We ran DFT-PBEsol on Zr6FeMg5 (Immm) and found that its calculated band gap is 0.00 eV. We ran PET-MAD-S 1.6+D3(BJ) (machine-learned potential) on Ca5MgTe5S (Cm) (+1.5% biaxial strain in the (100) plane) and found that its mean atomic volume is 29.8 Å³/atom. We ran DFT-PBEsol on AgPdTlZn (F4̄3m) and found that its lowest zone-center optical phonon frequency (negative if imaginary) is 92.47 cm^-1. We ran WC on AuNi₃Se (Pm3̄m) and found that its mean atomic volume is 15.4 Å³/atom. We ran PET-OMAD-S (machine-learned potential) on BiLuY (P4/nmm) and found that its mean atomic volume is 27.7 Å³/atom. We ran MGGAC on InS₂Sc (P6₃/mmc) (-0.5% biaxial strain in the (10-10) plane) and found that its electron band mass is 0.41 m0. We ran DFT-PBEsol on AgInSe2 (Fd-3m) and found that its mean atomic volume is 21.7 Å³/atom. As measured, AgInSe2 (I-42d) has a volume of 27.27 Å³/atom (diffraction). When CuIrSe₄Sn (Imma) is calculated with MACE-MPA-0 (machine-learned potential) (remark: without LO-TO splitting), the ω_max(Γ) is 223 cm^-1. We ran PET-MAD-S 1.6 (machine-learned potential) on BaFPRu (P4/nmm) (+1% uniaxial strain along [100]) and found that its E(ε) − E(0) is 0.695 meV per atom and its stress along the uniaxial loading direction (positive for tension) is 1.172 GPa. We ran HISS on C₆H₆N₄O₂ (P1̄) and found that its calculated minimum direct band gap is 4.769 eV. We ran PET-OMat-S (machine-learned potential) on Au₆MnTi (C2/m) and found that its mean atomic volume is 17.2 Å³/atom. We ran GLLB-SC on Ga₂Na₂SeTe₃ (Fmm2) (+2.4% biaxial strain in the (010) plane) and found that its electron band mass is 0.27 m0. When LaPd₆Zr (P4/mmm) (+1.5% uniaxial strain along [100]) is calculated with DFT-HSE06, the calculated band gap is 0.00 eV. We ran N12 on In4GaPSb4 (Imm2) and found that its mean atomic volume is 31.4 Å³/atom. We ran HLE17 on Al₅CoMn₄ (P4/mmm) and found that its total magnetic moment per atom is 1.19 μB/atom. We ran PET-OMAD-S (machine-learned potential) on Ca2MgNi4Al3 (P-4m2) and found that its mean atomic volume is 16.9 Å³/atom. We ran MACE-MPA-0 (machine-learned potential) on Mn₇Ru (Im3̄m) and found that its mean atomic volume is 11.8 Å³/atom. When AlFe₃N₄ (R3m) (-1.2% biaxial strain in the (0001) plane) is calculated with DFT-PBEsol (remark: doubtful), the total magnetic moment per atom is 0.00 μB/atom. We ran DFT-PBEsol on AsPTa (P2/c) and found that its enthalpy of formation is -0.63 eV per atom. When Co₃IrNa₄Te₈ (R3̄m) (on the lattice of Ag4Co3IrTe8) is calculated with r²SCAN+rVV10, the DOS within ~0.4 eV of EF is 0.240 states/eV per atom. When As₃ScSe₄Te₂ (Cm) is calculated with B3LYP (remark: doubtful), the calculated band gap is 1.35 eV. When Ga₂NP₃Sb₂ (P3m1) (on the lattice of Ga2Al2NP3) is calculated with TASK, the DOS within ~0.2 eV of EF is 0.236 states/eV per atom. We ran WC on Bi₂CoFeO₈ (Cmmm) (remark: doubtful: the result may owe much to the strain of another method's geometry) and found that its maximum atom-resolved spin moment is 1.993 μB. We ran DFT-PBEsol on K2MgCoH6 (P-3m1) (at 10 GPa) and found that its DOS within ~0.2 eV of EF is 0.278 states/eV per atom. When SrB2PtO6 (R-3) (-3.6% biaxial strain in the (0001) plane, other dimensions held) is calculated with DFT-PBEsol, the harmonic average of the effective mass of holes over crystal directions is 1.929 m0 and the mean in-plane stress (negative in compression) is -14.64 GPa. We ran OFR2 on InIrSr (Pnma) and found that its DOS within ~0.4 eV of EF is 0.463 states/eV per atom. When NW₃ (P6₃22) is calculated with DFT-r2SCAN, the enthalpy of formation is -0.03 eV per atom. When hexagonal BaSe₃Ti (-2% uniaxial strain along [0001]) is calculated with DFT-r2SCAN, the a is 7.110 angstrom, the length of lattice vector c is 5.934 angstrom, the density ρ is 5.396 g cm⁻³, the mean distance to the closest neighbouring atom is 2.752 angstrom, the min. Ba–1NN distance is 3.555 angstrom and the longest center-to-vertex distance in the Ba coordination polyhedron is 3.595 angstrom. As measured, unstrained BaSe3Ti (2H-BaNiO3 type, P63/mmc) has a = 7.054, c = 6.033 Å. When AgAu₂Pd₄ (C2/m) is calculated with SCAN+rVV10 (remark: doubtful: it includes the strain energy of another functional's geometry), the enthalpy of formation is -0.08 eV per atom. When La₃MgN (Pmmm) is calculated with PBEsol+D3(BJ), the DOS within ~0.2 eV of EF is 1.084 states/eV per atom. When PbSe₃Ti (Amm2) is calculated with MACE-MPA-0 (machine-learned potential), the lowest zone-center optical phonon frequency (negative if imaginary) is -35.48 cm^-1. When BiCa₂O₆Pb (R3) is calculated with DFT-r2SCAN, the mean atomic volume is 14.7 Å³/atom.